According to r²SCANh, HgCa7Si8Te8O48 [P312, trigonal] has a theoretical bandgap energy of 4.7 eV. At the HSE06 hybrid DFT level, Ti7Ni16SbO32 [P-43m, cubic] shows a theoretical bandgap energy of 1.4 eV. According to HSE06 hybrid DFT, NbInO3 [R-3, rhombohedral] has a theoretical bandgap energy of 1.5 eV. At the DD-r²SCANH with spin-orbit coupling level, SrCa3La2Sb2O12 [P1] shows a theoretical bandgap energy of 7.1 eV. At the HSE06 hybrid DFT level, GaAcO3 [Pm-3m, cubic] shows a theoretical bandgap energy of 5.0 eV. Experiment gives Au2BaS2 (I41/amd) a band gap of 2.49 eV. At the r²SCAN+rVV10 level, Au2BaS2 [I41/amd, tetragonal] shows a theoretical bandgap energy of 1.8 eV. According to HSE06 hybrid DFT, Gd3ONSe2 [C2/m, monoclinic] has a theoretical bandgap energy of 2.8 eV. At the HSE06 hybrid DFT level, V8In7PdO32 [P-1, triclinic] shows a theoretical bandgap energy of 2.5 eV. According to HSE06 hybrid DFT, Ca6GeO8 [Fm-3m, cubic] has a theoretical bandgap energy of 4.4 eV. At the HSE06 hybrid DFT level, RhGdTe [F-43m, cubic] shows a theoretical bandgap energy of 0.8 eV. According to r2SCAN meta-GGA, VHf15O32 [Im-3m, cubic] has a theoretical bandgap energy of 0.6 eV. At the r²SCAN+rVV10 level, In2Sr6O [Fm-3m, cubic] shows a theoretical bandgap energy of 0.0 eV. When Al0.8Ga0.2Sb (alloy, F-43m) is measured, the band gap is 1.49 eV (300 K, cast ingot, p-type 8.6e17 to 2.8e18 cm-3, optical). At the TASK level, Al4GaSb5 [Imm2, orthorhombic] shows a theoretical bandgap energy of 1.8 eV. At the HSE06 hybrid DFT level, HgCu2SiTe2S2 [C2, monoclinic] shows a theoretical bandgap energy of 1.1 eV. In experiments on BaHf0.5Ti0.5O3 (alloy, amorphous), the optical gap is 4.6 eV (film, direct allowed transition fit, spectroscopic ellipsometry). At the HSE06 hybrid DFT level, TiHfBa2O6 [Fm-3m, cubic] shows a theoretical bandgap energy of 4.0 eV. According to HSE06 hybrid DFT, CaSr2I6 [P42/mnm, tetragonal] has a theoretical bandgap energy of 4.7 eV.